Calculated properties

formula	symmetry	case	functional	remark	result	experimental value
SrAg2GeO4	I222	-	PBEsol	-	density of states within about 0.2 eV of the Fermi level 0.042 states/eV per atom	-
Pb2Mg2SSe3	P4mm, no. 99	biaxially strained by +3% in the (110) plane	GLLB-SC	doubtful	mean electron effective mass 0.43 m_e	-
LaSc3Se6	Imm2, no. 44	-	r2SCAN	-	mean electron effective mass 0.67 m_e	-
C6H8N2O3	C2/c, no. 15	at 1.5 GPa	HLE17	-	calculated smallest direct gap 3.561 eV	-
fluorite-type SnO2	Fm-3m	-	LDA+U	-	calculated smallest direct gap 1.942 eV	SnO2 (P42/mnm): band gap = 3.6 eV (300 K, optical)
Ag3Cu5	P2/m, no. 10	biaxially strained by -1.5% in the (001) plane	HSE06	doubtful: the k-mesh, or the interpolation on it, may be too coarse	density of states within about 0.2 eV of the Fermi level 0.223 states/eV per atom	-
RuPd3	Pm-3m, no. 221	-	WC	-	bulk modulus 239 GPa	-
Mo2W5	R-3m, no. 166	fixed Ta2W5 cell	HISS	-	calculated band gap 0.0 eV	-
NbMoWReSe8	Pmm2, no. 25	biaxially strained by +1.5% in the (010) plane	rVV10	-	volume 22 Å³/atom	-
Zr5MoSi4	P4/m, no. 83	-	PET-OMAD-S (machine-learned potential)	-	volume 17 Å³/atom	-
CoPt6Ni	P4/mmm, no. 123	-	r2SCAN	-	volume 14 Å³/atom	-
CdZn2O3	P3m1, no. 156	-	PBEsol	-	volume 13 Å³/atom	-